## zinc-blende GaAs (No. 216), under an applied pressure of 3 GPa
DFT (PBEsol) results
remark: without LO-TO splitting
top zone-centre optical mode: 281 cm^-1
experimental value: GaAs (F-43m) at ambient pressure: highest zone-centre phonon = 267.5 cm⁻¹ (zone-centre TO phonon)

## InBNAs (No. 160)
DFT (PBEsol) results
remark: without LO-TO splitting
top zone-centre optical mode: 836 cm^-1

## zircon-type LuPO4, under an applied pressure of 6 GPa
PET-OMAD-S (machine-learned potential) results
remark: without LO-TO splitting
top zone-centre optical mode: 1060 cm^-1
experimental value: LuPO4 (I41/amd) at ambient pressure: highest zone-centre phonon = 1069 cm⁻¹ (single crystal, polarized micro-Raman at room temperature)

## ruthenium molybdenum nitride (RuMo3N4) (No. 187)
DFT (PBEsol) results
remark: without LO-TO splitting
top zone-centre optical mode: 604 cm^-1

## Ti-Cu-Al compound TiCu2Al (No. 225), under an applied pressure of 8 GPa
PET-OMAD-S (machine-learned potential) results
remark: without LO-TO splitting
top zone-centre optical mode: 312 cm^-1

## Sr2PdSe3 (Immm)
SevenNet-l3i5 (machine-learned potential) results
remark: without LO-TO splitting
top zone-centre optical mode: 189 cm^-1

## hexagonal HfB2
PET-OMAD-S (machine-learned potential) results
remark: without LO-TO splitting
top zone-centre optical mode: 762 cm^-1

## TaSiB2 (No. 166), fixed TaSiC2 cell
DFT (PBEsol) results
remark: without LO-TO splitting
top zone-centre optical mode: 731 cm^-1

## spinel Al2CdO4 (No. 227)
DFT (PBEsol) results
remark: without LO-TO splitting
top zone-centre optical mode: 762 cm^-1

## cubic Li2S, (110) biaxial strain, ε∥ = +3%, ε⊥ = 0
PET-MAD-S 1.6 (machine-learned potential) results
remark: without LO-TO splitting
top zone-centre optical mode: 357 cm^-1
experimental value: unstrained Li2S (Fm-3m): highest zone-centre phonon = 373 cm⁻¹ (powder, Raman spectroscopy)

## Ni-Al compound NiAl2 (No. 164)
MEAM (force field) results
remark: without LO-TO splitting
top zone-centre optical mode: 314 cm^-1

## barium copper selenide (BaCu2Se2) (No. 139)
DFT (PBEsol) results
remark: without LO-TO splitting
top zone-centre optical mode: 184 cm^-1

## Ag-Al compound AgAl3 (No. 221)
DFT (PBEsol) results
remark: without LO-TO splitting
top zone-centre optical mode: 286 cm^-1

## ordered Sc0.5In0.5N (No. 156)
PET-OMat-S (machine-learned potential) results
remark: without LO-TO splitting
top zone-centre optical mode: 614 cm^-1

## Na3As-type Li3P, under biaxial strain of +1% in the (0001) plane
PET-OMat-S (machine-learned potential) results
remark: without LO-TO splitting
top zone-centre optical mode: 478 cm^-1

## silver copper silicide (AgCuSi) (No. 194)
DFT (PBEsol) results
remark: without LO-TO splitting
top zone-centre optical mode: 275 cm^-1

## Ru-Cu-Ni compound Ru2CuNi (No. 156)
DFT (r2SCAN) results
remark: without LO-TO splitting
top zone-centre optical mode: 280 cm^-1

## SiC (No. 187), under biaxial strain of -1.5% in the (0001) plane
rev-vdW-DF2 results
remark: without LO-TO splitting
top zone-centre optical mode: 1057 cm^-1
experimental value: unstrained SiC (3C (zinc blende), F-43m): highest zone-centre phonon = 797.5 cm⁻¹ (292 K, FTIR reflectance)

## delafossite AlCuO2 (No. 166), under an applied pressure of 8 GPa
PET-OMAD-S (machine-learned potential) results
remark: without LO-TO splitting
top zone-centre optical mode: 782 cm^-1
experimental value: AlCuO2 (rhombohedral delafossite, R-3m) at ambient pressure: highest zone-centre phonon = 767.2 cm⁻¹ (Raman spectroscopy)

## Mg-Li-In compound MgLi2In (No. 225)
PET-OMAD-S (machine-learned potential) results
remark: without LO-TO splitting
top zone-centre optical mode: 330 cm^-1

## NbHf2CN2 (No. 156)
PET-OMat-S (machine-learned potential) results
remark: without LO-TO splitting
top zone-centre optical mode: 628 cm^-1

## Ir-Ag-Cu compound IrAgCu2 (No. 123)
DFT (r2SCAN) results
remark: without LO-TO splitting
top zone-centre optical mode: 240 cm^-1

## ordered ZrTa0.5Nb0.5N2 (No. 187)
DFT (r2SCAN) results
remark: without LO-TO splitting
top zone-centre optical mode: 656 cm^-1

## C (No. 227), under an applied pressure of 9 GPa
DFT (PBEsol) results
remark: without LO-TO splitting
top zone-centre optical mode: 1331 cm^-1
experimental value: C (diamond, Fd-3m) at ambient pressure: highest zone-centre phonon = 1332 cm⁻¹ (single crystal, T2g, Raman)